Within r²SCAN+D3(BJ), CsTiO₆I (P312, no. 149) (biaxial ε∥ = -3%, (0001) plane) is found to have a static dielectric constant κ of 9.1. Within DFT (PBEsol), CdIn₂SiAsP₃ (Cm, no. 8) (remark: doubtful) is found to have a static dielectric constant κ of 14.8. SrCO₃ (R3m, no. 160) was studied in r2SCAN meta-GGA, where its static dielectric constant κ equals 7.8. Measurements on SrCO3 (strontianite, Pnma) find a static permittivity of 8.85 (at 167 kHz). Within r²SCAN+D4, KInO₂ (P6₃/mmc, no. 194) (biaxial ε∥ = +1%, (112̄0) plane) is found to have a static dielectric constant κ of 9.7. Within r2SCAN meta-GGA, CsTiO6Br (P312) is found to have a static dielectric constant κ of 10.9. chalcopyrite AgGaS₂ (I4̄2d, no. 122) was studied in PBEsol+D3(BJ) (remark: doubtful), where its static dielectric constant κ equals 9.9. In experiments on it, the static permittivity is 8.41 (average over crystal directions). wurtzite MgSe (P6₃mc, no. 186) (biaxial ε∥ = +2%, (0001) plane) was studied in r2SCAN meta-GGA, where its static dielectric constant κ equals 7.0. AgPO₃ (C2/m, no. 12) was studied in DFT (PBEsol) (remark: doubtful), where its static dielectric constant κ equals 10.5.